cubic O2Si (Ia-3d, No. 230), (111) in-plane biaxial strain of +1.5% / PET-OMAD-S (machine-learned potential) / atomic volume: 18 A^3/atom [experiment: unstrained O2Si (P3221): volume 12.56 Å³/atom (diffraction)]
In4GaAs5 (I-4) / HSE06 hybrid DFT / atomic volume: 27 A^3/atom
tetragonal CsI6RbSn (P42/mmc, No. 131) / GGA-PBEsol / atomic volume: 42 A^3/atom
tetragonal Co9Cr2Ti (P4/mmm, No. 123) / GGA-PBEsol / atomic volume: 10 A^3/atom
monoclinic BaCd2Cs2Te4 (C2/m, No. 12) / SevenNet-0 (machine-learned potential) / atomic volume: 44 A^3/atom
MgIn3 (Pm-3m) / GGA-PBEsol / atomic volume: 24 A^3/atom
hexagonal PdSe2Sn6 (P-62m, No. 189) / r2SCAN meta-GGA / atomic volume: 26 A^3/atom
SrBi2SnO6 (R3), -2.4% biaxial strain in the (10-10) plane / PET-OMAD-S (machine-learned potential) / atomic volume: 15 A^3/atom
Rh2Pd3 (R-3m) / PET-MAD-S 1.6 (machine-learned potential) / atomic volume: 14 A^3/atom
orthorhombic Cu2La2O5 (Pbam, No. 55) / r2SCAN meta-GGA / atomic volume: 12 A^3/atom [experiment: volume 12.53 Å³/atom (diffraction)]
monoclinic Ga4Nb3O16Ta (C2, No. 5), -1.2% strain applied along the [001] axis / GGA-PBEsol / atomic volume: 11 A^3/atom
CuMoF6 (R-3) / GGA-PBEsol / atomic volume: 13 A^3/atom
trigonal Br6CaRbSb (P-31m, No. 162) / r2SCAN meta-GGA / atomic volume: 38 A^3/atom
orthorhombic Al4N5Sc (Immm, No. 71), (001) in-plane biaxial strain of -3.6% / GGA-PBEsol / atomic volume: 8 A^3/atom
hexagonal Cl5Nb (P63/mmc, No. 194) / DFT-LDA / atomic volume: 28 A^3/atom [experiment: Cl5Nb (C2/m): volume 26.88 Å³/atom (diffraction)]
monoclinic Ni3S4 (C2/m, No. 12) / r2SCAN meta-GGA / atomic volume: 14 A^3/atom [experiment: Ni3S4 (Fd-3m): volume 15.10 Å³/atom (diffraction)]
rhombohedral Fe3Ni (R-3m, No. 166) / MS0 / atomic volume: 11 A^3/atom
orthorhombic Cu2HgSSe3Sn (Amm2, No. 38) / vdW-DF2 / atomic volume: 28 A^3/atom
monoclinic Ba2OSe3Si (P21/m, No. 11) / GGA-PBEsol / atomic volume: 29 A^3/atom
rhombohedral HS2Sb (R3m, No. 160) / rVV10 / atomic volume: 17 A^3/atom
orthorhombic Al4As3Ga4P5 (Pmm2, No. 25), at 2 GPa / GFN1-xTB (tight binding) / atomic volume: 22 A^3/atom
Cu2SiSe3 (Cc) / PET-OMAD-S (machine-learned potential) / atomic volume: 20 A^3/atom
Cr2OTeCl2 (Pmmn), at 1 GPa / rVV10 / atomic volume: 20 A^3/atom
monoclinic Ge2Se6Te (C2/m, No. 12) / r²SCAN+rVV10 / atomic volume: 25 A^3/atom